First-principles data

We ran the study of a defect (r2SCAN, against HSE06's band edges) on an oxygen self-interstitial in Bi7O18Ta3 (space group P1, #1) and found that its ΔHf of the defect at EF = E_VBM + Eg/2 in its most favorable growth limit is 0.49 eV and its interstitial formation energy at mid-gap (elemental reference) is -0.61 eV. We ran r2SCAN+rVV10 on a neutral Bi vacancy in BiInS2 (space group P21/m) and found that its change in total supercell magnetisation on introducing a vacancy is 0.00 μB. When Ga3La5O (space group P4/ncc, #130) (NSP calculation) is calculated with r²SCAN, the calculated density is 6.15 g/cm^3, the E_coh is 4.61 eV per atom and the total DOS at the Fermi energy is 0.53 per eV per atom. We ran r²SCAN on NTiZr2 (space group R-3m, #166) and found that its V/N is 17.0 Å^3/atom. We ran r²SCAN on Nb7S8 (space group P3m1, #156) and found that its calculated density is 5.93 g/cm^3, its decomposition energy (negative if stable) is 54 meV/atom, its E_coh is 5.75 eV per atom and its total DOS at the Fermi energy is 0.56 per eV per atom. We ran r2SCAN+U+rVV10 on H2Mg4NiO6 (space group P-3, #147) (remark: the magnetic order is undecided) and found that its net magnetization is 0.15 μ_B/atom. We ran r²SCAN on Gd7MnO16Sc8 (space group R-3m, #166) (remark: the magnetic order is undecided) and found that its largest local moment is 6.88 μB, its saturation magnetic polarisation Js is 0.26 T, its absolute spin polarisation at the Fermi level is 18 % and its magnetic energy difference ΔE = E_other − EFM (lowest-energy other order) is -8 meV per magnetic atom. When ordered Mg0.5Hg0.25Cd0.25S (space group I-42m, #121) is calculated with GGA-PBEsol, the calculated density is 4.29 g/cm^3 and the decomposition energy (negative if stable) is 42 meV/atom. When BNi3Th (space group Imma, #74) is calculated with r2SCAN+rVV10, the calculated density is 10.08 g/cm^3, the decomposition energy (negative if stable) is -9 meV/atom, the E_coh is 5.97 eV per atom and the total DOS at the Fermi energy is 0.51 per eV per atom. When a (010)-oriented surface of epsilon-Ag3Sn is calculated with r²SCAN, the work function φ is 4.26 eV. When strontium gallate (space group Pnma, #62) is calculated with HSE, the calculated minimum direct band gap is 4.68 eV. When a dilute solid solution of selenium in ordered Zr0.5Ti0.5C (space group R-3m, #166) is calculated with r²SCAN, the solution energy of Se on the C site is -0.44 eV, the C-site substitutional solution enthalpy of Se at solute saturation is 2.04 eV and the change in supercell volume on replacing one carbon atom with selenium is 14.0 Å3. We ran r²SCAN on a dilute solid solution of phosphorus in ditungsten trinitride (space group Cm, #8) and found that its solution energy of P on the N site is 1.08 eV, its N-site substitutional solution enthalpy of P at solute saturation is 1.85 eV and its change in supercell volume on replacing one nitrogen atom with phosphorus is 5.6 Å3. When Cu2GaY3 (space group Cmcm, #63) is calculated with r²SCAN, the decomposition energy (negative if stable) is 37 meV/atom and the total DOS at the Fermi energy is 0.72 per eV per atom. When NaLiTiF6 (space group P-31c) is calculated with r²SCAN, the shear modulus is 21.1 GPa and the elastic modulus is 53.5 GPa. We ran r²SCAN on the nitrogen interstitial in calcium pyrovanadate (space group P-1, #2) and found that its binding energy Eb of one inserted N atom is -3.32 eV, its volume change on inserting one N atom is 5.4 Å3 and its change in the cell's net magnetic moment due to a single nitrogen interstitial is 1 μB. When Na3AgIn2 (space group Fd-3m) is calculated with r²SCAN, the incompressibility is 25 GPa. We ran r²SCAN on BiLa3O6 (space group I2_13, #199) and found that its calculated density is 6.58 g/cm^3, its decomposition energy (negative if stable) is 48 meV/atom and its E_coh is 6.17 eV per atom. We ran r2SCAN+rVV10 on Ca2Pt2Si (space group C2/c, #15) and found that its shear modulus is 43 GPa and its elastic modulus is 111 GPa. We ran r²SCAN on a (0001)-oriented surface of AuGa2Pr (space group R-3m, #166) and found that its r2SCAN energy change on adsorption of CH4 without dissociation is -0.24 eV. We ran r²SCAN on Tc2Al (space group I4/mmm) and found that its enthalpy of formation is -0.46 eV per atom. When Fe2GeO4 (space group Pnma) is calculated with r2SCAN+U, the largest local moment is 3.47 μB, the saturation magnetic polarisation Js is 0.00 T and the magnetic energy difference ΔE = E_other − EFM (lowest-energy other order) is -18 meV per magnetic atom. Experimentally, Fe2GeO4 (Fd-3m) has an ordered moment of 4.05 μB (for Fe, 1.8 K, neutron powder diffraction). We ran r2SCAN+rVV10 on Bi2CsTl3 (space group P-62m, #189) and found that its net magnetization is 0.00 μ_B/atom. When the (110) surface of Bi2Ti2O7 (space group Fd-3m) is calculated with r²SCAN (remark: perhaps lowered by a distortion), the surface formation energy is 0.76 J/m2. We ran r2SCAN, quasi-harmonic to first order on Al2GaP3 (space group Cc, #9) and found that its mean linear thermal expansion coefficient at 300 K from r2SCAN is 4.0 10⁻⁶/K, its mean αL (r²SCAN, 300–1000 K) is 4.9 10⁻⁶/K, its average Grüneisen parameter at 300 K (r2SCAN) is 0.62 and its (∂P/∂T)_V at 300 K (r2SCAN) is 1.05 MPa/K. When Bi5CuS8 (space group C2, #5) is calculated with HSE, the calculated minimum direct band gap is 0.79 eV and the calculated band-gap energy (incl. SOC) is 0.29 eV. We ran HSE on BiSbTe3 (space group P2/m) and found that its calculated minimum direct band gap is 0.63 eV and its calculated band-gap energy (incl. SOC) is 0.14 eV. We ran r²SCAN on the (111) surface of Ca2HfO4 (space group Pbam) and found that its anion-site hydrogen adsorption energy ΔE_ads is 0.45 eV. We ran the study of a defect (r2SCAN, against HSE06's band edges) on the magnesium interstitial in pyrochlore cadmium pyrotantalate and found that its ΔHf of the defect at EF = E_VBM + Eg/2 in its most favorable growth limit is -0.61 eV and its interstitial formation energy at mid-gap (elemental reference) is -3.99 eV. We ran r²SCAN on the (121) surface of Tb3Cu4Ge4 (space group Immm) and found that its work function φ is 3.93 eV. When Bi2O4Pd (space group P4/ncc, #130) is calculated with r²SCAN, the V/N is 15.9 Å^3/atom. Measurements on it find a volume of 15.68 Å³/atom (diffraction). We ran r²SCAN on Li3Cu4CoO8 (space group C2/m) and found that its V/N is 8.9 Å^3/atom.